Computed values

tetragonal ordered CdSe<sub>0.5</sub>S<sub>0.5</sub> [P-4m2] | SCAN | V/N: 26.8 Å³ per atom
Ir2Pd3 [Immm] | PBE | N(E) within ~0.2 eV of E<sub>F</sub>: 1.336 states/eV per atom
MnNi3F8 [P2/m], -2.4% biaxial strain in the (001) plane, other dimensions held | PBEsol | largest atomic spin magnetic moment: 4.373 Bohr magnetons | energy difference ΔE with respect to the unstrained lattice: 12.18 meV per atom | half-trace of the in-plane stress tensor (compression negative): -5.969 GPa
hexagonal Os [P6<sub>3</sub>/mmc], +1% biaxial strain in the (11-20) plane | LDA | softest optical mode frequency at q = 0 (negative if unstable): 162.3 cm-1
1T-HfS2 [P-3m1], +3.38% shear strain between [1-100] and [11-20] | optB88-vdW | energy difference ΔE with respect to the unstrained lattice: 4.672 meV per atom | shearing stress (τ): 1.983 GPa
SnSSe, sheet | HSE06 (remark: doubtful) | CBM depth below vacuum: 5.32 eV
orthorhombic Al<sub>3</sub>P<sub>2</sub>N [Cmc2<sub>1</sub>] | PBEsol (remark: without LO-TO splitting) | highest Γ-point phonon frequency: 628 cm-1
Be3ZnSSe3 [R3m] | PBE | mass density: 4.158 g/cm³ | nearest-neighbor distance averaged over all atoms: 2.220 Å | lattice constant a: 7.411 Å | cell length c: 9.102 Å | mean bond length between the Be site and its 4 nearest neighbours: 2.235 Å
monoclinic ordered Ga<sub>0.875</sub>Al<sub>0.125</sub>N [Cm], -1% uniaxial strain along [010] | GFN1-xTB (tight binding) | V/N: 12.8 Å³ per atom
hexagonal Zr<sub>3</sub>O [P6<sub>3</sub>22], +1.5% biaxial strain in the (10-10) plane, other dimensions held | r²SCAN (remark: doubtful: the average over energy may be far from the value at the Fermi level itself, and can even change the other way) | N(E) within ~0.2 eV of E<sub>F</sub>: 0.657 states/eV per atom
rhombohedral InGaAl2O6 (indium gallium aluminum oxide) [#146] | PBE | C33: 317.9 GPa | C44: 81.91 GPa | ν (Hill average): 0.293 | v<sub>L</sub> (polycrystal): 7.635 km/s | transverse wave speed c<sub>T</sub> in a polycrystalline solid: 4.133 km/s | Debye characteristic temperature from elastic data: 634.7 K
Sn7ZnO8 [Cm], +2% uniaxial strain along [100] | LDA | hole effective mass m<sub>h</sub>* harmonically averaged over directions: 2.256 m_0
tetragonal Au<sub>2</sub>CdGeSe<sub>4</sub> [I-42m] | LDA | V/N: 25.6 Å³ per atom
Fe5Pd3Pt2 [R-3m] | LAK | N(E) within ~0.2 eV of E<sub>F</sub>: 0.818 states/eV per atom | electron spin polarization in an energy window around E<sub>F</sub>: -69.19 % | largest atomic spin magnetic moment: 3.398 Bohr magnetons
rhombohedral AgSbSn<sub>2</sub>O<sub>6</sub> [R3] | PBE (remark: doubtful: the result may have an error that comes from the set-up or the analysis) | mean first-shell distance ⟨R⟩ for the Sn site: 2.087 Å
monoclinic aluminum chloride [#12], +2.4% biaxial strain in the (001) plane | PBE+D3(BJ) | softest optical mode frequency at q = 0 (negative if unstable): 107.0 cm-1 | mean high-frequency relative permittivity: 3.037 | orientationally averaged refractive index in the long-wavelength limit: 1.743 [experimental value: unstrained AlCl3 (C2/m): refractive index = 1.56 (at 589 nm)]
monoclinic HgCoF<sub>5</sub> [P2<sub>1</sub>/c] | r²SCAN | largest atomic spin magnetic moment: 3.190 Bohr magnetons
K2NaGaP2 [Ibam], +3% uniaxial strain along [010], other dimensions held | revPBE (remark: doubtful) | hole effective mass m<sub>h</sub>* harmonically averaged over directions: 1.877 m_0
InBN2 [Pmn21] | PBE0@PBE | theoretical minimum vertical band gap: 2.881 eV
rhombohedral Sc<sub>2</sub>Y<sub>3</sub>In<sub>3</sub>O<sub>12</sub> [R3] | MACE-MPA-0 (machine-learned potential) | formation energy per atom: -2.93 eV per atom
monoclinic Fe<sub>4</sub>CoNi [Pm], +6.75% shear strain between [100] and [010] | PBE | N(E) within ~0.2 eV of E<sub>F</sub>: 0.906 states/eV per atom | electron spin polarization in an energy window around E<sub>F</sub>: -39.48 % | largest atomic spin magnetic moment: 2.542 Bohr magnetons
C15 Au<sub>2</sub>Pb | PBEsol | V/N: 20.9 Å³ per atom [experimental value: volume = 20.75 Å³/atom (diffraction)]
monoclinic ordered Sn<sub>0.5</sub>Ge<sub>0.5</sub>O [Cm] | rev-vdW-DF2 | V/N: 16.6 Å³ per atom
trigonal CuAl<sub>2</sub>CGe [P3m1] | PET-OMAD-S (machine-learned potential) | softest optical mode frequency at q = 0 (negative if unstable): 97.42 cm-1